Simulation summary

CdCr2Se4 spinel was studied in DFT-r2SCAN, where its incompressibility equals 74 GPa. Experiment gives it a bulk modulus of 81 GPa (powder, 300 K, synchrotron XRD in helium).
lonsdaleite (C) in P63/mmc was studied in DFT (LDA), where its hole conductivity effective mass (directional harmonic mean) equals 0.465 mₑ. Experimentally, C (diamond, Fd-3m) has a hole mass of 1.1 m_e (300 K).
Ca3HfCAs2 in P-6m2 was studied in DFT (LDA) (remark: doubtful), where its D(E) averaged from about 0.2 eV below to about 0.2 eV above EF equals 0.366 states/eV per atom.
ordered PbGe0.5Si2.5 in Cm was studied in SCAN (remark: doubtful), where its D(E) averaged from about 0.2 eV below to about 0.2 eV above EF equals 0.059 states/eV per atom.